DFT results

compound & symmetry & system & expt. & method & remark & result \\
\hline
SnSi2Ge3 & Imm2 & (010) surface, 12.1 Å film, hydrogen-capped & - & PBE0@PBE & - & calculated electronic band gap 1.9 eV \\
corundum-type In2O3 & R-3c & - & volume 12.61 Å³/atom (diffraction) & DFT-LDA & - & V/N 13 Å³/atom \\
anatase-type zirconium dioxide(110) & #141 & 7.1 Å thick film & ZrO2 (monoclinic, P21/c): mean surface energy 2.9 J/m² (surface enthalpy, hydrated surface, averaged over facets, calorimetry on nanoparticles) & DFT (PBE) & doubtful: it includes the strain energy of another functional's geometry & surface formation energy 1.5 J/m2 \\
ZrTiP₂Cl₂ & - & Ga replacing Ti in a sheet, on 1 of 6 sublattice sites & - & DFT-LDA & doubtful & VBM depth below vacuum 6.2 eV \\
FeVO₃ & #161 & - & FeVO3 (phase not stated): saturation moment per atom 0.03 μB (4.2 K, at 11 kG, weak net moment, vibrating coil magnetometer) & r2SCAN+rVV10 & - & magnetic moment per atom 1.2 μ_B/atom \\
alpha-germanium monosulfide & - & sheet, 1-layer & GeS (orthorhombic (GeS-type, Pnma)): ionisation energy 5.7 eV (photoemission) & optB86b-vdW & - & VBM depth below vacuum 5.2 eV \\
rock-salt zirconium mononitride(001) & - & 11.5 Å thick film & - & DFT (PBE) & - & mean distance to the closest neighbouring atom 2.256 angstrom; film thickness measured between the outermost atomic centers 9.331 angstrom; minimum atomic pair distance r_min 2.188 angstrom \\
Ir₃Rh(010) & #12 & 8.1 Å thick film & - & r2SCAN meta-GGA & doubtful: it includes the strain energy of another functional's geometry & surface formation energy 3.0 J/m2 \\
CrNbO₄ (chromium niobate) & #119 & (100) surface, 5.8 Å thick film & - & DFT (PBEsol) & - & magnetic moment per atom 0.5 μ_B/atom \\
GeTiO₃ & #148 & sheet, number of layers: 2 & - & GLLB-SC & - & calculated minimum direct band gap 2.875 eV \\
In (indium) & #225 & Ga at a substitutional site, on 1 of 27 sublattice sites & - & r2SCAN meta-GGA & - & D(E) averaged from about 0.4 eV below to about 0.4 eV above EF 0.413 states/eV per atom \\
RuNi & P4/mmm & (101) surface, 4.2 Å film & - & DFT (PBE) & - & mean distance to the closest neighbouring atom 2.477 angstrom; film thickness measured between the outermost atomic centers 2.092 angstrom; minimum atomic pair distance r_min 2.418 angstrom \\
Se₂S₇ & #1 & As replacing Se (site 2 of 2), 12.5% As substitution & - & HSE06@PBE & doubtful & calculated largest gap near EF 1.159 eV \\
Ge₂SSe & #11 & sheet, 1-layer & - & SCAN & - & CBM depth below vacuum 3.3 eV \\
SnSi₇C₈ & #6 & - & - & GFN1-xTB (tight binding) & - & GH 125.2 GPa; Young's modulus (Voigt–Reuss–Hill average) 310.1 GPa; polycrystalline Poisson's ratio ν (Hill average) 0.239; calculated Vickers hardness (empirical relation) 18.90 GPa \\
TiSn₂S₆ & #12 & sheet, 1-layer & - & r2SCAN meta-GGA & - & calculated electronic band gap 0.9 eV \\
HfTa₂Nb₂C₅ & #8 & B replacing C (next to 3 Nb and 3 Ta), on 1 of 15 sublattice sites & - & DFT (PBE) & - & ΔE_sub 0.0 eV \\
MnP-type PdGe & Pnma & (001) surface, 6.3 Å film & - & DFT (PBE) & - & D(E) averaged from about 0.2 eV below to about 0.2 eV above EF 0.517 states/eV per atom \\
ZrTi₅N₆ & #12 & - & - & DFT-LDA & doubtful: it includes the strain energy of another functional's geometry & formation enthalpy -2.2 eV atom⁻¹ \\
CsCuO(100) & #63 & 11.8 Å thick film & - & DFT (PBEsol) & - & calculated electronic band gap 0.8 eV \\
MnSe (manganese(II) selenide) & #194 & (101̄0) surface, 13.1 Å thick film & - & DFT (PBE) & not the ground state & magnetic moment per atom 2.1 μ_B/atom \\
Na₂PtH₆(111) & #225 & 12.5 Å thick film & - & PBE0@PBE & - & calculated electronic band gap 5.5 eV \\
Y₆ScGaN₈ & #12 & neutral Sc antisite on the Y site (site 1 of 3), 32 atoms/cell & - & B3LYP & - & calculated largest gap near EF 1.880 eV; calculated occupied-unoccupied gap 1.880 eV \\
TiW₃Al₂C₂(112̄0) & #156 & 7.5 Å thick film & - & PET-OMat-S (machine-learned potential) & - & surface formation energy 2.5 J/m2 \\
Mg₃Li₂Au(101̄0) & #164 & 4.0 Å thick film & - & DFT (PBE) & - & work function φ 2.3 eV \\
Ti₄CoIrNi₂Si₄ & #6 & - & - & MACE-MPA-0 (machine-learned potential) & - & V/N 14 Å³/atom \\
GeSi₂N₄ & #9 & Sb replacing Si (site 2 of 2), on 1 of 8 sublattice sites & - & DFT (PBE) & doubtful & cell spin magnetic moment 0.938 μ_B \\
Pt₄GeSi & #12 & - & - & DFT (PBE) & - & cell parameter a 7.356 angstrom; cell length b 3.976 angstrom; unit-cell edge length c 7.368 angstrom \\
Al2Cu & Immm & (001) surface, 12.4 Å film & - & PET-MAD-S 1.6 (machine-learned potential) & - & surface formation energy 1.2 J/m2 \\
SrCa₂PbO & #123 & - & - & MACE-MPA-0 (machine-learned potential) & - & bulk modulus B 50 GPa \\
AgAl & #187 & Si replacing Al, biaxial ε∥ = -0.8% on (0001), 12.5% Si & - & LDA+SOC & - & D(E) averaged from about 0.4 eV below to about 0.4 eV above EF 0.270 states/eV per atom \\
alpha-germanium monoselenide & #62 & sheet, 1-layer & GeSe (orthorhombic (GeS-type, Pnma)): ionisation energy 5.47 eV (photoemission) & DFT (PBE) & - & VBM depth below vacuum 4.5 eV \\